Computed values

| formula | space group | system | method | remark | result | expt. |
|---|---|---|---|---|---|---|
| HfAlC2 | P4/mmm, tetragonal | - | GGA-PBEsol | without LO-TO splitting | highest optical phonon frequency at Γ 656 cm-1 | - |
| RbLiMgO2 | C2/m, monoclinic | - | SCAN+rVV10 | - | calculated bandgap energy 3.98 eV | - |
| YIrH6 | R-3m, rhombohedral | - | vdW-DF2 | - | hole effective mass (harmonic mean over directions) 0.347 mₑ; shear modulus (VRH average) 36.58 GPa; Young's modulus E in the Hill approximation 94.53 GPa; C11 145.8 GPa; C12 44.15 GPa | - |
| CsK2Br3 | Immm, orthorhombic | at 2 GPa | evGW@r2SCAN | - | calculated min. direct gap 7.959 eV | - |
| LiCd2GaTe4 | I-42m, tetragonal | - | GGA-PBEsol | doubtful | mean clamped-ion dielectric constant 8.099; long-wavelength refractive index n∞ averaged over polarisation directions 2.846 | - |
| Li2Ga2S3Se | C2 | - | HSE | - | calculated min. direct gap 3.885 eV | - |
| Ga3InN4 | R3m | - | vdW-DF-cx | - | calculated bandgap energy 0.50 eV | Ga3InN4 (alloy, P63mc): band gap = 2.55 eV (film, 105 nm, 295 K, optical transmission) |
| SrAgAsO4 | Cmcm, orthorhombic | - | optB88-vdW | - | formation enthalpy -1.75 eV/atom | - |
| YPd5Ge | P4/mmm, tetragonal | - | GGA-PBEsol | - | electron-phonon resistivity at 300 K 6.1 μΩ·cm | - |
| Ti2CuIn | P4/mmm | on the lattice of Ti2PdIn | HSE | - | calculated bandgap energy 0.00 eV | - |
| tetragonal PbTiO3 | - | +4.5% biaxial strain in the (110) plane | MACE-MPA-0 (machine-learned potential) | doubtful: it relaxed to a cell whose proportions differ from the given one's by over 8% | strain energy per atom 28.52 meV per atom; average in-plane stress (σxx + σyy)/2 (tensile > 0) 6.534 GPa | - |
| Ag2Rh3Zn | P4/mmm, tetragonal | - | HSE | doubtful; without LO-TO splitting | highest optical phonon frequency at Γ 231 cm-1 | - |